Calculated properties

r2SCAN+D3(BJ) predicts that Ca1 Mn2 O8 (space group P-3m1) has a V/N of 14.2 A^3/atom.

PBEsol gives S2 Sn1 Sr1 (space group Cm) a lowest optical phonon frequency at Γ (imaginary shown as negative) of -36.24 cm⁻¹.

r2SCAN gives Cu5 Ni1 (space group P4/mmm) a lowest optical phonon frequency at Γ (imaginary shown as negative) of 94.82 cm⁻¹.

HSE06 gives NiAs-type chromium monoselenide (remark: not the ground state) an E_form of -0.75 eV atom⁻¹.

WC gives Cs1 Rb3 S2 (space group P-4m2) a V/N of 39.3 A^3/atom.

LAK gives Ga3 P1 Sb2 (space group P3m1) a computed energy band gap of 0.00 eV.

r2SCAN+rVV10 predicts that As2 Pb1 Te4 (space group R-3m) (remark: without LO-TO splitting) has a highest optical phonon frequency at Γ of 192 cm⁻¹.

PBEsol predicts that Ag3 Hf1 Ti2 (space group P4/mmm) has a near-Fermi-level density of states (DOS, window half-width ≈ 0.2 eV) of 1.161 states/eV per atom.

r2SCAN50 predicts that RbTaO3 (space group Pm-3m) (on the lattice of KTaO3) has a computed smallest direct gap of 7.119 eV.

PBEsol predicts that O7 Si2 Sr1 Ti1 (space group Cmcm) has a V/N of 12.4 A^3/atom.

PET-OMAD-S (machine-learned potential) predicts that Hg1 K2 Sn1 Te4 (space group I-42m) has an E_form of -0.55 eV atom⁻¹.

PBEsol predicts that Au1 V1 (space group P4/nmm) (at 16 GPa) has a lowest optical phonon frequency at Γ (imaginary shown as negative) of 114.6 cm⁻¹.

HISS predicts that Ce1 Hg2 Sr1 (space group P4/mmm) has a net spin moment of 0.31 Bohr magnetons per atom.

r2SCAN gives Ag1 F2 K1 (space group P63/mmc) (+1.5% biaxial strain in the (11-20) plane) a V/N of 16.6 A^3/atom.

r2SCAN gives L12 Fe3Ge (-1.6% biaxial strain in the (001) plane) a V/N of 12.2 A^3/atom. When unstrained Fe3Ge (P63/mmc) is measured, the volume is 12.21 Å³/atom (diffraction).

MACE-MPA-0 (machine-learned potential) gives InAl3N3As (space group R3m) (+1.5% biaxial strain in the (0001) plane, other dimensions held) an E_strain of 5.453 meV/atom and a mean in-plane normal stress in the tension-positive convention of 3.907 GPa.

HSE06 predicts that Co1 Cu1 Pt1 Ti1 (space group F-43m) has an E_form of -0.34 eV atom⁻¹.

HSE06 predicts that Au2 Ca1 Ga1 Ge1 (space group I4mm) has a computed energy band gap of 0.00 eV.

PBEsol gives F4 Tl2 V1 (space group I4/mmm) (+2.4% biaxial strain in the (001) plane) a V/N of 17.0 A^3/atom.

PBEsol predicts that Au1 In1 Ni1 (space group Imma) (+2% uniaxial strain along [010]) has a computed energy band gap of 0.00 eV.

rMS-RPBEl predicts that Al1 Au1 O8 Se2 (space group C2/m) has a V/N of 16.6 A^3/atom.

HSE06 gives Ca1 Ga1 Mg1 Sr1 (space group F-43m) a B_0 of 28 GPa.

r2SCAN+rVV10 predicts that paramontroseite vanadium(IV) oxide (+1.2% biaxial strain in the (010) plane) has a net spin moment of 0.33 Bohr magnetons per atom.

PBEsol predicts that Cs2 F6 K1 Na3 (space group C2) (remark: without LO-TO splitting) has a highest optical phonon frequency at Γ of 334 cm⁻¹.

r2SCAN gives Cd1 Mg1 Se4 Zn2 (space group P-42m) an E_form of -0.97 eV atom⁻¹.

r2SCAN predicts that Ag5 Sc1 Sr1 (space group I-4m2) has a ρ of 7.506 g/cm³, an average nearest-neighbour interatomic distance of 2.859 Å, a unit cell dimension a of 7.331 Å, a unit-cell parameter c of 5.531 Å and an average distance from the Sc site to its 10 nearest neighbors of 2.951 Å.

PBEsol gives CuHg2GaTe4 (space group I-42m) a lowest optical phonon frequency at Γ (imaginary shown as negative) of 32.52 cm⁻¹, a κ_l,avg (300 K) of 2.176 W/m-K, a lattice thermal conductivity perpendicular to the c axis at 300 K of 2.435 W/m-K, a κ_L along the c axis at 300 K of 1.659 W/m-K and a direction-averaged lattice contribution to the thermal conductivity at 300 K with every element isotopically pure of 2.189 W/m-K.

PET-OMAD-S+D3(BJ) (machine-learned potential) gives Hf1 Li1 Pb1 Rh1 (space group F-43m) a B_0 of 139 GPa.

r2SCAN gives C4 Hf1 Sn2 Ti1 (space group P3m1) (-3% biaxial strain in the (11-20) plane, other dimensions held) a total (electronic + ionic) dielectric constant of 16.4.

r2SCAN gives Ag1 Cd1 Cl2 I1 (space group Cm) a direction-averaged optical dielectric constant of 3.796 and a n_∞ (orientational average) of 1.948.

HISS gives 1T-palladium diselenide (space group P-3m1) (+1.5% shear strain between [0001] and [1-100]) a lowest optical phonon frequency at Γ (imaginary shown as negative) of 161.3 cm⁻¹.

PBEsol predicts that As1 Mg1 P1 Pb1 (space group I212121) has a B_0 of 49 GPa.